Computed values

- BePtBr6 [P-1]: DFT (r2SCAN) shear elastic modulus 4 GPa, elastic modulus 10 GPa
- Na2GaRhSe4 [P2/m]: hybrid DFT (HSE06) theoretical direct band gap 1.77 eV, theoretical Eg^SOC 1.69 eV, volumetric mass density 5.04 g cm⁻³, signed distance to the hull of all other phases (positive above) 65 meV/atom
- Nb6AuTe [Cmcm]: DFT (r2SCAN) formation energy -0.1 eV atom⁻¹
- ZrHgCd [Pnma]: DFT (r2SCAN) magnetization M 0.0 Bohr magnetons per atom
- tin ditelluride(0001) [P-3m1]: DFT (r2SCAN) surface energy per unit area 0.0 J/m2
- Ni4Zn3Sn [Pmmn]: DFT (r2SCAN) formation energy -0.2 eV atom⁻¹
- PdW4Mo3S14 [R3]: r²SCAN+rVV10 incompressibility 66 GPa
- chalcopyrite copper aluminum sulfide [I-42d]: DFT (r2SCAN) high-frequency dielectric constant ε∞ (r2SCAN) 6.01
- NaCa4Ag2Te6 [P-3m1]: DFT (r2SCAN) mean atomic volume 31 Å^3/atom
- Ca2Pd2Sb [Fdd2]: DFT (r2SCAN) magnetization M 0.0 Bohr magnetons per atom
- PtGe2Si3As2 [P-1]: a fit to the RPA's screening (on r²SCAN's bands) range-separation parameter of the model dielectric function 1.27 Å⁻¹
- Ta7Al [Im-3m]: r²SCAN, with faces that a learned potential relaxed and DFT didn't nanoparticle formation energy ΔEf at a size of 5 nm, using slab models relaxed only with a machine-learned interatomic potential 0.325 eV atom⁻¹
- LiBaGaN2 [P21/c]: r²SCAN+U, at the ground state's structure estimated depth of the Ce³⁺ 5d level below the conduction band edge 0.54 eV
- barium aluminum niobate [Fm-3m]: hybrid DFT (HSE06) theoretical band gap 4.6 eV
- CsCl-type ruthenium monosilicide [Pm-3m]: DFT-PBEsol magnetization M 0.0 Bohr magnetons per atom
- indium(II) selenide [Pnnm]: hybrid DFT (HSE06) theoretical band gap 1.2 eV [lab value: InSe (hexagonal): band gap = 1.32 eV (30 K)]
- T2-MgAl2C2 [P-3m1]: DFT (r2SCAN) mean atomic volume 11 Å^3/atom [lab value: volume = 11.49 Å³/atom (298 K, diffraction)]
- Hf2CSb2(0001) [P-3m1]: the study of adsorption in HSE06+D4 (starting from r²SCAN's structures) HSE06-D4 Ead of H 0.62 eV
- Ca3Sn2As2Se2 [R-3m]: r²SCAN+rVV10 mean atomic volume 26 Å^3/atom
- PtSn2O6 [P42/mnm]: r²SCAN+rVV10 formation energy -1.5 eV atom⁻¹
- Ta3SiP3 [Imm2], spin-unpolarized: DFT (r2SCAN) mean atomic volume 16 Å^3/atom
- CuAl2PN4 [Pmn21]: DFT (r2SCAN) mean atomic volume 10 Å^3/atom
- Zn8Ga4TaSb3N16(2 -1 0) [P1]: DFT (r2SCAN) (remark: may be polar) surface energy per unit area 1.4 J/m2
- MgCdS2 [I-42d]: hybrid DFT (HSE06) theoretical band gap 3.2 eV